DFT results

Compound	Space group	System	Method	Remark	Calculated E$_{g}$ (direct) [eV]	observed
Bi$_{2}$S$_{3}$ (bismuth sulfide)	-	2D sheet	DFT-PBEsol	-	1.414	-
double perovskite Cs$_{2}$CuBiBr$_{6}$	-	-	DFT-PBEsol	-	1.500	-
rhombohedral sodium hafnium chloride Na$_{2}$Hf$_{3}$Cl$_{8}$	R3m	-	PBE0@PBE	-	1.742	-
tetragonal strontium lead titanium oxide SrPbTi$_{2}$O$_{6}$	P4/mmm	biaxial ε$_{∥}$ = +0.75%, (001) plane	DFT-PBE	-	2.029	-
anatase-type zirconia	-	biaxial ε$_{∥}$ = -3%, (110) plane	GW (G₀W₀@PBE)	-	5.680	unstrained ZrO2 (monoclinic, P21/c): smallest direct gap 5.3 eV (electron energy loss spectroscopy)
HfZr2TiO8	I-42m	+1% uniaxial strain along [110]	DFT-PBEsol	-	3.522	-
alpha-beryllium chloride	-	biaxial ε$_{∥}$ = +2%, (100) plane	GW (G₀W₀@PBE)	-	9.333	-
cubic strontium titanium tin oxide Sr$_{2}$TiSnO$_{6}$	Fm-3m	at the lattice parameters of Ba$_{2}$TiSnO$_{6}$	HSEsol	-	4.255	-
monoclinic magnesium zinc oxide MgZnO$_{2}$	Cm	-	HSE06@PBE	-	3.636	MgZnO2 (alloy, P63mc): band gap 4.5 eV (film)
rhombohedral lanthanum yttrium scandium oxide LaYSc$_{2}$O$_{6}$	R32	under 8 GPa pressure	DFT-PBE	-	3.963	-
orthorhombic gallium aluminum nitride GaAl$_{2}$N$_{3}$	Immm	+2% biaxial strain in (001), no Poisson relaxation	HSE06@PBE	-	3.728	GaAl2N3 (alloy, P63mc): band gap 4.87 eV (film, optical transmittance and reflectance)
Al3As2Sb	P3m1	-	DFT-PBE	-	0.571	-
rhombohedral ruthenium iron silicide RuFe$_{3}$Si$_{4}$	R3	-	DFT-HSE06	doubtful: the step to a band edge, which was taken from another method's bands, may not hold here	1.246	-
AlGaSb2	P-4m2	-	HSE06@PBE	-	0.924	-
orthorhombic Mg1 O5 Si1 Sn1	Amm2	under uniaxial strain of +2.4% in the [001] direction, other dimensions fixed	DFT-HSE06	-	4.121	-
cubic barium bismuth tantalum sulfide Ba$_{2}$BiTaS$_{6}$	Fm-3m	under 2 GPa pressure	HSE06@PBE	-	1.988	-